We ran r2SCAN on rhombohedral GdRbSe2 (space group R-3m, No. 166) and found that its B0 is 38 GPa.
We ran r2SCAN on Zr2AlB3 (space group P-3m1) and found that its heat of formation is -0.8 eV per atom.
We ran r2SCAN on rhombohedral Mg2BaLi2Ge2 (space group R-3m, No. 166) and found that its mass per unit volume is 3.59 g/cm3, its energy above the convex hull of competing phases is -15 meV per atom, its energy of cohesion is 2.85 eV per atom and its D(EF) is 0.05 per eV per atom.
We ran r2SCAN on ScNiIn2 (space group Cmcm) and found that its net spin moment is 0.0 μ_B/atom.
We ran r2SCAN+rVV10 on tetragonal ReGaFeO6 (space group P-421m, No. 113) and found that its mean atomic volume is 10 Å^3/atom.
When monoclinic Sn2OF5 (space group C2/m, No. 12) is calculated with HSE06, the calculated minimum direct energy gap is 3.89 eV.
When tetragonal Os2PrSi2 (space group I4/mmm, No. 139) is calculated with r2SCAN, the mean atomic volume is 18 Å^3/atom. Experimentally, it has a volume of 17.20 Å³/atom (diffraction).
When tetragonal VMn2O6 (space group P42/mnm, No. 136) is calculated with r2SCAN+U, the net spin moment is 0.8 μ_B/atom.
When orthorhombic Al11Ho3 (space group Immm, No. 71) is calculated with PBE, the mass per unit volume is 4.85 g/cm3, the energy above the convex hull of competing phases is 44 meV per atom and the D(EF) is 0.34 per eV per atom.
We ran r2SCAN on tetragonal SrTe2 (space group I4/mcm, No. 140) and found that its shear modulus of elasticity is 21 GPa and its Young's modulus of elasticity is 52 GPa.
When KB2H7 (space group Imm2) is calculated with r2SCAN, the calculated minimum direct energy gap is 6.68 eV.
We ran r2SCAN on tetragonal CuK2CsO2 (space group I4/mmm, No. 139) and found that its heat of formation is -1.2 eV per atom.
We ran r2SCAN fit to orders, mean field on trigonal V2Cr3Li3S8 (space group P-3m1, No. 164) (transition: Curie) and found that its mean-field Curie temperature from energy mapping is 730 K.
We ran r2SCAN+U on orthorhombic Ti2LaLiO6 (space group Pmc21, No. 26) and found that its heat of formation is -3.3 eV per atom.
When tetragonal Bi2PbBa4O10 (space group I4/mmm, No. 139) is calculated with r2SCAN, the heat of formation is -2.1 eV per atom.
When hexagonal diamond silicon is calculated with HSE06, the calculated bandgap energy is 1.0 eV. When Si (P63/mmc) is measured, the band gap is 1.2 eV (4-layer polytype, optical transmission).